DFT results

At the r2SCAN+SOC level, B2 ZnCu shows a DOS within ~0.2 eV of E_F of 0.235 states/eV per atom and a Fermi-surface average of v_F of 14.01 10⁵ m/s. According to DFT-LDA, LuRu2Si2 (lutetium ruthenium silicide) (I4/mmm) has a DOS within ~0.2 eV of E_F of 0.504 states/eV per atom. At the DFT-LDA level, CdZn2Sb2 (P-3m1) shows a DOS within ~0.2 eV of E_F of 0.272 states/eV per atom. At the r²SCAN level, the Ta-Nb-Ru compound Ta2NbRu3 (P4/mmm) shows a DOS within ~0.2 eV of E_F of 0.676 states/eV per atom, an unscreened plasma energy averaged over polarisation directions of 4.667 eV, an in-plane Drude plasma frequency of 4.888 eV, a free-carrier plasma energy in the c direction of 4.189 eV, a directionally averaged resistivity–mean free path product of 10.94 10⁻¹⁶ Ω m² and a ρλ figure of merit for basal-plane transport of 10.80 10⁻¹⁶ Ω m². At the r²SCAN level, MoVC (molybdenum vanadium carbide) (P3m1) (same cell size and shape as TaVC) shows a DOS within ~0.2 eV of E_F of 0.524 states/eV per atom, a Fermi-surface average of v_F of 4.467 10⁵ m/s, a Hill shear modulus of 128.1 GPa, a VRH Young's modulus of 312.2 GPa, a C11 of 419.3 GPa and a C12 of 74.60 GPa. According to GGA-PBEsol, rock-salt ScN (Fm-3m) has a DOS within ~0.2 eV of E_F of 0.029 states/eV per atom. At the r²SCAN level, B2 AlIr (Pm-3m) (remark: doubtful) shows a DOS within ~0.2 eV of E_F of 0.207 states/eV per atom. At the DFT-LDA level, L10 CdPd shows a DOS within ~0.2 eV of E_F of 0.236 states/eV per atom and a Fermi-surface average of v_F of 10.84 10⁵ m/s. At the rev-vdW-DF2 level, copper (Cu) shows a DOS within ~0.2 eV of E_F of 0.296 states/eV per atom, a Fermi-surface average of v_F of 11.21 10⁵ m/s, a Hill shear modulus of 49.15 GPa, a VRH Young's modulus of 131.9 GPa, a C11 of 173.5 GPa and a C12 of 122.2 GPa. When it is measured, the shear modulus is 48 GPa (bulk), the Young's modulus is 117 GPa (hard temper), the C11 is 170 GPa (fcc) and the C12 is 121.4 GPa (A1, single crystal, 298 K, adiabatic). According to GGA-PBEsol, D022 vanadium trialuminide ((001) plane strained biaxially by +3%) (remark: doubtful) has a DOS within ~0.2 eV of E_F of 0.232 states/eV per atom. According to GGA-PBEsol, rock-salt ZrC (Fm-3m) has a DOS within ~0.2 eV of E_F of 0.153 states/eV per atom, a Fermi-surface average of v_F of 5.633 10⁵ m/s, a Hill shear modulus of 171.9 GPa, a VRH Young's modulus of 415.3 GPa, a C11 of 500.1 GPa and a C12 of 105.7 GPa. In experiments on it, the shear modulus is 165 GPa (NaCl type), the Young's modulus is 410 GPa (cubic), the C11 is 470 GPa (roughly, at room temperature, from phonon dispersion curves) and the C12 is 98.7 GPa (rock salt, single crystal). According to GGA-PBE, the Cu-Sn compound Cu3Sn (Pm-3m) has a DOS within ~0.2 eV of E_F of 0.301 states/eV per atom and a Fermi-surface average of v_F of 10.60 10⁵ m/s. According to WC, δ-TiH2 (Fm-3m) has a DOS within ~0.2 eV of E_F of 0.565 states/eV per atom and a Fermi-surface average of v_F of 1.940 10⁵ m/s. According to r²SCAN, rock-salt vanadium carbide has a DOS within ~0.2 eV of E_F of 0.545 states/eV per atom and a Fermi-surface average of v_F of 4.848 10⁵ m/s. According to GGA-PBE, the Ni-Ag-Cu compound NiAgCu2 (P4/mmm) has a DOS within ~0.2 eV of E_F of 0.523 states/eV per atom. According to GGA-PBE, rock-salt niobium carbide has a DOS within ~0.2 eV of E_F of 0.381 states/eV per atom, a Fermi-surface average of v_F of 7.837 10⁵ m/s, an unscreened plasma energy averaged over polarisation directions of 7.323 eV and a directionally averaged resistivity–mean free path product of 7.261 10⁻¹⁶ Ω m².